Compound, Symmetry, Case, Method, Remark, Result, experimental value
B20 rhenium monosilicide, -, -, PBEsol, -, average volume per atom 13 A^3/atom, volume 13.61 Å³/atom (diffraction)
orthorhombic ordered Mg0.5Zn0.5O, "Cmmm, No. 65", ε_biax = -0.5% in the (001) plane, r2SCAN, -, strain-induced change in total energy 0.310 meV per atom; mean in-plane stress (negative in compression) -0.685 GPa, -
cubic Ba2P, "Fm-3m, No. 225", -, PET-OMat-S (machine-learned potential), -, average volume per atom 38 A^3/atom, -
tetragonal K2AsOF5, "I4mm, No. 107", -, HSE06, doubtful, hole conductivity effective mass (directional harmonic mean) 4.495 m_e, -